DFT results

Task: estimate the rVV10 result for hexagonal W3Se2Te4 (space group P-6m2) (uniaxially strained by -1.6% along [0001]).
Answer: mean atomic volume 25.1 Å^3/atom

Task: estimate the HISS+SOC result for CaIrRuSn2 (space group I-4m2).
Answer: mean atomic volume 21.5 Å^3/atom

Q: What does HSE06+D3 give for rhombohedral GaS (space group R-3m)?
A: The mean atomic volume is 22.1 Å^3/atom.
Measurements on GaS (P63/mmc) find a volume of 21.57 Å³/atom (diffraction).

Task: estimate the PET-OMAD-S (machine-learned potential) result for tetragonal Ga2AlBN4 (space group P-42m) (+0.75% (001) biaxial strain).
Answer: mean atomic volume 9.7 Å^3/atom